1. hexagonal Ti₄InAlC₂ in P6̄m2, No. 187, nitrogen-for-carbon substitution, substituted fraction x = 1/8: AM05 D(E) averaged from about 0.4 eV below to about 0.4 eV above EF 0.374 states/eV per atom
2. monoclinic Na₃Y₂InS₆ in C2/m, No. 12: PBEsol orientationally averaged effective hole mass (harmonic average) 0.546 m₀, GH 30.04 GPa, Hill-averaged Young's modulus 74.83 GPa, highest Gamma-point phonon wavenumber of the calculated cell 279.8 1/cm, energy of mixing ΔE_mix (reference states: NaInS₂ and NaYS₂, both in space group R3̄m) 23.48 meV/atom, VRH Poisson's ratio 0.246
3. Ti2GaAl in Pmmm: PBEsol+SOC D(E) averaged from about 0.2 eV below to about 0.2 eV above EF 0.817 states/eV per atom
4. monoclinic Ge₂SiN₄ in Cc, No. 9, neutral nitrogen interstitial, 28-atom supercell: RPBE computed largest spacing between adjacent energy levels near the Fermi level 0.538 eV, computed HOMO-LUMO gap 0.323 eV
5. monoclinic ZnIn₂TeSe₃ in Cm, No. 8: PBE+D3(BJ) formation energy per atom -0.49 eV/atom
6. In3GaPAs3 in Pmm2: r2SCAN computed VBM–CBM gap 0.41 eV
7. Mo₂GaC MAX phase in P6₃/mmc, No. 194, neutral gallium-site vacancy, 32-atom simulation cell, with respect to the elemental phases: r2SCAN formation enthalpy 1.93 eV
8. trigonal HfZr₂CN₂ (101̄0) surface in P3̄m1, No. 164, slab thickness = 11.2 Å: PBE (remark: doubtful: it includes the strain energy of another functional's geometry) E_surf 2.70 J m⁻²
9. monoclinic BiSbSeTe₂ in P2₁/m, No. 11: SCAN computed VBM–CBM gap 0.00 eV
10. Sb₂S₃ (antimony trisulfide), iodine-for-sulfur substitution (6-fold site) in a sheet, doped with 3.7% iodine, biaxially strained in-plane by -0.5%: PBEsol thickness between the outermost atoms 6.719 Å, mean dopant–neighbour distance over the 6 closest atoms 3.121 Å, areal strain based on area per atom 0.000 %
11. tetragonal Mg₃ZnO₄ (100) surface in I4/mmm, No. 139, slab thickness = 4.3 Å: HSE06@PBE computed VBM–CBM gap 3.90 eV
12. monoclinic Hf₄CN₃ (010) surface in C2/m, No. 12, slab thickness = 8.0 Å: PBEsol D(E) averaged from about 0.2 eV below to about 0.2 eV above EF 0.473 states/eV per atom
13. rhombohedral InAuSb₂ in R3m, No. 160, tin-for-indium substitution, substituted fraction x = 1/7: PET-OMat-S (machine-learned potential) energy of substitution -0.21 eV
14. trigonal InGaAl₂N₄ (112̄0) surface in P3m1, No. 156, slab thickness = 6.5 Å: PBE E_surf 1.50 J m⁻²
15. orthorhombic PtInSn (010) surface in Pmmn, No. 59, slab thickness = 9.1 Å: PBEsol mean nearest-neighbour (NN) spacing 2.715 Å, slab thickness between the outermost nuclei 7.226 Å, closest atom–atom distance 2.634 Å
16. β-quartz germanium dioxide: SevenNet-l3i5 (machine-learned potential) V/N 16.8 Å³/atom; vs lab value: GeO2 (P42/mnm): volume 9.20 Å³/atom (diffraction)
17. orthorhombic ZnSnN₂ (zinc tin nitride) in Pca2₁, No. 29, (100)-oriented surface, slab thickness = 14.8 Å: PBE+D3(BJ) (remark: doubtful: it includes the strain energy of another functional's geometry) E_surf 1.44 J m⁻²
18. trigonal In₂GaAl₃N₆ in P31m, No. 157: HSE06@PBE computed VBM–CBM gap 2.54 eV
19. WGeSi, (110)-oriented film, roughly 9 Å in thickness, outermost Ge sites occupied by C: PBE electron work function 4.35 eV
20. diamond cubic silicon (111) surface in Fd3̄m, No. 227, film thickness: 9.4 Å, termination: H: PBE0@PBE computed Eg^dir 3.218 eV; vs lab value: bulk Si (Fd-3m): smallest direct gap 3.4 eV (300 K)
21. BiSb3Se2Te4 in Cm, sheet, 1 layer: PBE+D3(BJ) mean nearest-neighbour (NN) spacing 2.981 Å, thickness between the outermost atoms 7.152 Å, length of lattice vector a 4.189 Å, lattice parameter b 7.265 Å
22. anti-Ruddlesden-Popper Ca₄P₂O (100) surface, slab thickness = 11.3 Å: r2SCAN ionization potential (IP) 2.96 eV
23. AlBN₂, 2D sheet: LDA ionization potential (IP) 5.63 eV
24. orthorhombic CoBr₂Cl in Cmcm, No. 63: rev-vdW-DF2 formation energy per atom -0.67 eV/atom
25. monoclinic Ge₅Sn₃ in Pm, No. 6, gallium-for-tin substitution (site 3 of 3), x_Ga = 8.33%: PBE D(E) averaged from about 0.4 eV below to about 0.4 eV above EF 0.123 states/eV per atom
26. hexagonal TiMoS₄ in P6̄m2, No. 187, chlorine-for-sulfur substitution (next to 3 Mo), substituted fraction x = 1/16: PBE+D3(BJ) D(E) averaged from about 0.4 eV below to about 0.4 eV above EF 0.249 states/eV per atom
27. hexagonal Sr₆AlGaN₆ in P6̄, No. 174, carbon-for-nitrogen substitution (next to 1 Ga), substituted fraction x = 1/12: PBE0+D3(BJ) computed largest spacing between adjacent energy levels near the Fermi level 1.656 eV, computed HOMO-LUMO gap 1.656 eV, total spin moment ms of the cell 1 μB, maximum site-projected spin moment 0.459 μB
28. rhombohedral GaAlSb₂ (112̄0) surface in R3m, No. 160, slab thickness = 11.0 Å: PBEsol+D3 ionization potential (IP) 4.59 eV
29. trigonal Mo₂SeTe₃ in P3m1, No. 156, neutral antisite molybdenum on the tellurium sublattice (site 3 of 3), 24-atom simulation cell, with respect to the elemental phases: rev-vdW-DF2 formation enthalpy 3.99 eV
30. Ta2Mo in Fmmm: PW91 computed VBM–CBM gap 0.00 eV
31. HfNb2CN2 in Immm, (001) surface, 18.8 Å film: PBE computed VBM–CBM gap 0.00 eV
32. monoclinic GaInAlN₃ (100) surface in C2/m, No. 12, slab thickness = 15.0 Å: PBEsol E_surf 2.17 J m⁻²